At the PBE level, CoZrSb (F4̄3m) (in the unit cell of ZrCoBi) shows a softest optical mode frequency at q = 0 (negative if unstable) of 178.9 cm⁻¹.
At the PBEsol level, MoIrO₅ (Amm2) ((001) in-plane biaxial strain of +1.6%) (remark: doubtful) shows a d_max from O to its first coordination shell of 2.043 angstrom.
According to GFN1-xTB (tight binding), Ge₂Si (C2/m) ((001) in-plane biaxial strain of +0.5%) (remark: without LO-TO splitting) has a top zone-centre optical mode of 378 cm⁻¹.
At the PBE level, MoTl2B2 (Imm2) (remark: doubtful: it includes the strain energy of another functional's geometry) shows an E_f of 0.66 eV atom⁻¹.
Experimentally, PtBi2 (Pa-3) has a density of 13.526 g/cm³ (pyrite, 298 K) and a = 6.7 Å (298 K, X-ray powder diffraction). According to PBEsol, pyrite-type platinum dibismuthide (Pa3̄) has a density of 13.40 g cm⁻³, a mean nearest-neighbor separation of 2.778 angstrom, an a-axis length of 6.723 angstrom and a Bi-site bond length averaged over the 4 nearest neighbours of 2.840 angstrom.
At the PBEsol level, Ag₂PtCeMg₄ (R3̄m) (under uniaxial strain of -1% in the [112̄0] direction) shows a net spin moment of 0.13 μB per atom.
According to EAM (force field), Ti2CuAl2 (R3m) has a Voigt–Reuss–Hill shear modulus of 28.16 GPa, a VRH Young's modulus of 76.03 GPa, a C11 of 138.7 GPa, a C12 of 71.89 GPa, a C13 of 52.93 GPa and a C33 of 129.5 GPa.
At the PBEsol level, SnGeSi₂O₈ (P321) (P321 ordering, 100% unlike pairs) shows an E_f of -2.18 eV atom⁻¹.
According to r²SCAN+D3(BJ), AlBN₂ (Pmm2) has a conduction-band effective mass of 0.47 mₑ.
According to LAK, Co₇Fe (Cmm2) has a net spin moment of 1.91 μB per atom.
According to LDA, Al₆SbAs₅ (P3m1) has a hole effective mass mh* harmonically averaged over directions of 0.278 mₑ, a Voigt–Reuss–Hill shear modulus of 38.36 GPa, a VRH Young's modulus of 97.51 GPa, a C11 of 129.2 GPa and a C12 of 45.03 GPa.
According to PBE, Ga₆InAlSb₈ (F4̄3m) ((110) in-plane biaxial strain of +2%) has a calculated energy gap of 0.00 eV.